DFT results

formula & symmetry & case & method & remark & volume [Å³/atom] & experiment \\
\hline
hexagonal MoSSe & No. 186 & - & PBE+D3(BJ) & - & 18.4 & - \\
monoclinic Mg3Zn5O8 & No. 8 & - & PET-MAD-S 1.6+D3(BJ) (machine-learned potential) & - & 11.7 & - \\
cubic perovskite lead(II) titanate & - & at 8 GPa & PET-MAD-S 1.6 (machine-learned potential) & - & 11.7 & PbTiO3 (P4mm) at ambient pressure: volume 12.62 Å³/atom (298 K, diffraction) \\
As & Cmce & - & r2SCAN+rVV10 & doubtful: it relaxed to a cell whose proportions differ from the given one's by over 8% & 23.6 & volume 22.13 Å³/atom (diffraction) \\
rhombohedral BaAl2ZrO6 & No. 155 & - & LDA & - & 10.6 & - \\
trigonal titanium(IV) oxide (TiO2) & No. 154 & - & rigid-ion Morse (force field) & doubtful & 19.2 & TiO2 (P42/mnm): volume 10.41 Å³/atom (diffraction) \\
otavite (cadmium(II) carbonate) & - & +1.5% biaxial strain in the (10-10) plane & PBE & - & 12.3 & unstrained CdCO3 (R-3c): volume 11.39 Å³/atom (diffraction) \\
Sr3IrMnO7 & I4mm & - & PBE+U & - & 13.3 & - \\
cubic Mg3Cr4O6F6 & No. 217 & - & PBE+U & - & 14.0 & - \\
orthorhombic Na4BaGdSi8 & No. 46 & - & PBE+U & - & 24.2 & - \\
hexagonal sodium monosulfide (Na2S) & No. 194 & - & PBEsol & - & 20.5 & Na2S (Fm-3m): volume 23.39 Å³/atom (diffraction) \\
trigonal Sc2GaN3 & No. 164 & -1.2% biaxial strain in the (0001) plane & r2SCAN & - & 10.5 & - \\
tetragonal BaSrOSe & No. 123 & at 6 GPa & vdW-DF-C09 & - & 24.3 & - \\
spinel tritin tetranitride & - & at 9 GPa & PET-MAD-S 1.6+D3(BJ) (machine-learned potential) & - & 12.5 & - \\
tetragonal FeCoPdNi & No. 99 & - & PBE & - & 12.5 & - \\
rock-salt magnesium selenide & - & - & LDA & - & 20.2 & - \\
wurtzite beryllium telluride & - & - & AM05 & - & 22.2 & - \\
hexagonal HfZrRe2Si2 & No. 189 & - & SevenNet-l3i5 (machine-learned potential) & - & 16.1 & - \\
monoclinic IrPt & No. 12 & - & CHGNet 0.3.0 (machine-learned potential) & - & 15.1 & - \\
orthorhombic Pd2InBi & No. 31 & - & PBEsol & - & 19.5 & - \\
rhombohedral YInGa2O6 & No. 146 & - & LDA & - & 11.0 & - \\
monoclinic W5Ge4Si6 & No. 8 & - & MACE-MPA-0 (machine-learned potential) & - & 14.2 & - \\
Ti5Te4 & I4/m & - & PBEsol & - & 20.6 & volume 21.65 Å³/atom (diffraction) \\
rhombohedral Ti2CN & No. 166 & -1% biaxial strain in the (0001) plane & PBE & - & 9.8 & - \\
trigonal Cd4S2SeTe & No. 156 & - & MACE-MPA-0 (machine-learned potential) & - & 29.8 & - \\
monoclinic SnWO5 & No. 7 & - & PBE & - & 14.2 & - \\
orthorhombic NbMoO5 & No. 38 & - & PET-OMat-S (machine-learned potential) & - & 14.1 & - \\
PbTiN2 & P4/nmm & -1.2% biaxial strain in the (100) plane & r2SCAN & - & 14.2 & - \\
cubic bismuth monoselenide (BiSe) & No. 225 & at 3 GPa & GFN1-xTB (tight binding) & - & 25.5 & BiSe (Fm-3m) at ambient pressure: volume 26.87 Å³/atom (diffraction) \\
rhombohedral Ba4ZrMn3O12 & No. 166 & - & PBE+U & - & 13.8 & - \\
orthorhombic GeSi2O6 & No. 21 & +1% biaxial strain in the (010) plane & PBE & - & 15.0 & - \\
Mo4AlSe8 & F-43m & - & PET-OMat-S (machine-learned potential) & - & 20.8 & - \\